DFT results

| Formula | Symmetry | Case | Theory | Remark | Result | experiment |
|---|---|---|---|---|---|---|
| As2 Cl2 Fe1 Nb1 | P6̄m2, #187 | spin-polarized, FM | PBE+D3(BJ) | - | lattice constant a 3.089 angstrom; c lattice constant 12.99 angstrom; mass per unit volume 5.716 g/cm^3; average nearest-neighbor distance ⟨dNN⟩ 2.462 angstrom | - |
| BP | Fmm2 | - | MACE-MPA-0 (machine-learned potential) | doubtful: it includes the strain energy of another functional's geometry | ΔHf 0.00 eV/atom | BP (F-43m): formation enthalpy -115 kJ/mol (give or take 0.024, from β-rhombohedral boron and white phosphorus, at 298 K, by fluorine combustion calorimetry) |
| Gd3 Ni1 Sn2 | Pnma, #62 | - | PBE+U | - | lattice constant a 12.24 angstrom; lattice parameter b 4.361 angstrom; c lattice constant 11.88 angstrom | - |
| Mo3 Re1 S8 | Pmm2, #25 | -0.5% [001] uniaxial strain | PBE+D3(BJ) | - | density of states N(E) averaged over approximately EF ± 0.4 eV 0.243 states/eV per atom; elastic strain energy 0.246 meV atom⁻¹; longitudinal stress in uniaxial tension (+) or compression (−) -0.867 GPa | - |
| PtNi | R-3m | - | WC | - | density of states N(E) averaged over approximately EF ± 0.2 eV 1.540 states/eV per atom; average Fermi velocity 3.202 10⁵ m/s; spin polarisation of the electronic states near the Fermi level -65.02 %; maximum local spin moment 0.794 μ_B | Ni0.5Pt0.5 (alloy, Fm-3m): ordered moment 0.28 μB (for Ni, magnetic diffuse neutron scattering) |
| Rh3Pb2Se2 | R-3m | at 4 GPa | DFT (PBEsol) | - | relative volume change -3.639 % | - |
| Ni4 O8 V1 Zn1 | F4̄3m, #216 | - | PBE+U | - | lattice constant a 8.397 angstrom | - |
| elemental tantalum | Im3̄m, #229 | +4.5% equibiaxial strain in (110) | DFT (r2SCAN) | - | computed bandgap 0.00 eV | unstrained Ta (Im-3m): band gap 0 eV (a metal, no gap) |
| WMo3 | P2/m | +1.5% biaxial strain in the (001) plane | DFT (PBE) | - | density of states N(E) averaged over approximately EF ± 0.2 eV 0.594 states/eV per atom | - |
| ordered InP₀.₂₅As₀.₇₅ | R3m, #160 | - | GFN1-xTB (tight binding) | without LO-TO splitting | highest Γ-point phonon frequency 335 1/cm | - |
| Al2NP | P3m1 | +2% biaxial strain in the (0001) plane | DFT (LDA) | - | elastic strain energy 8.485 meV atom⁻¹; average in-plane stress (σxx + σyy)/2 (tensile > 0) 4.512 GPa | - |
| rock-salt NaBr | Fm-3m | -3.6% biaxial strain in the (001) plane | AM05 | - | volume per atom 25.5 Å^3/atom | unstrained NaBr (Fm-3m): volume 26.65 Å³/atom (305 K, diffraction) |
| 8H-zinc monosulfide | - | -1.2% equibiaxial strain in (0001) | DFT (PBEsol) | - | volume per atom 18.9 Å^3/atom | unstrained ZnS (8-layer polytype, P63mc): volume 19.71 Å³/atom (diffraction) |
| Ti3V2Ge3 | P63/mcm | +1.6% uniaxial strain along [0001], other dimensions held | SCAN | - | density of states N(E) averaged over approximately EF ± 0.4 eV 0.684 states/eV per atom | - |
| ordered Bi₂S₁.₅Te₁.₅ | C2/m, #12 | - | r2SCAN+D3(BJ) | - | ΔHf -0.32 eV/atom | - |
| Cu1 F4 Ga1 | Cmmm, #65 | - | DFT (PBEsol) | - | volume per atom 12.5 Å^3/atom | - |
| Ru4GeSi3 | R3 | - | MACE-MPA-0 (machine-learned potential) | - | C44 97.09 GPa | - |
| Li2TaNbO6 | R3 | +3% uniaxial strain along [1-100] | DFT (PBEsol) | - | volume per atom 10.7 Å^3/atom | - |
| cubic Laves phase ThRu₂ | - | -1% equibiaxial strain in (001) | DFT (r2SCAN) | doubtful: the average over energy may be far from the value at the Fermi level itself, and can even change the other way | density of states N(E) averaged over approximately EF ± 0.2 eV 1.172 states/eV per atom | - |
| ordered In₀.₂₅Ga₀.₇₅Sb | P3m1, #156 | -3% equibiaxial strain in (0001) | PBEsol+D3(BJ) | - | elastic strain energy 20.72 meV atom⁻¹; average in-plane stress (σxx + σyy)/2 (tensile > 0) -3.836 GPa | - |
| ordered Sn₀.₅Ge₀.₅O₂ | Cmmm, #65 | +1.6% strain along the [100] axis, no transverse cell relaxation | PET-MAD-S 1.6+D3(BJ) (machine-learned potential) | - | lowest zone-center optical phonon frequency (negative if imaginary) 139.2 1/cm | - |
| beta-FeB | Pnma | -1% biaxial strain in the (001) plane | DFT (PBE) | - | volume per atom 7.9 Å^3/atom | unstrained FeB (Pnma): volume 8.23 Å³/atom (300 K, diffraction) |
| Al6 Co1 Ni5 | P2/m, #10 | -2.4% equibiaxial strain in (001) | DFT (PBE) | - | distance from Co to its farthest first-shell neighbor 2.491 angstrom; strain perpendicular to the (001) plane 2.979 % | - |
| tetragonal perovskite barium metatitanate | - | -1.2% [110] uniaxial strain | GW (G0W0@PBE) | - | computed bandgap 3.34 eV | unstrained BaTiO3 (P4mm): band gap 3.25 eV |
| C1 Si5 | I4̄m2, #119 | -1% [001] uniaxial strain | DFT (LDA) | - | computed bandgap 0.00 eV | - |
| indium metal | Im3̄m, #229 | - | DFT (PBE) | - | density of states N(E) averaged over approximately EF ± 0.2 eV 0.486 states/eV per atom; average Fermi velocity 14.19 10⁵ m/s; C11 33.24 GPa; C12 33.90 GPa; C44 8.57 GPa | - |
| tetragonal anhydrous beryllium sulfate | - | under 4 GPa | DFT (PBE) | - | relative volume change -10.32 % | - |
| InGa2BP4 | P3m1 | P3m1 order with 10% unlike pairs | PET-MAD-S 1.6 (machine-learned potential) | - | ΔHf -0.21 eV/atom | - |
| Ge2 Ni3 Pt1 Si2 | Pm, #6 | +0.75% equibiaxial strain in (001) | SevenNet-l3i5 (machine-learned potential) | - | volume per atom 13.8 Å^3/atom | - |
| tin monocarbide | P6₃mc, #186 | initial space group P63mc, form 1 | PET-MAD-S 1.6 (machine-learned potential) | - | ΔHf 0.73 eV/atom | - |
| Al2InGaO6 | P-3m1 | - | WC | doubtful: it includes the strain energy of another functional's geometry | ΔHf -2.38 eV/atom | - |
| ZrO2 | Pca21 | +3% biaxial strain in the (100) plane | DFT (PBE) | doubtful | electron effective mass 1.78 mₑ | - |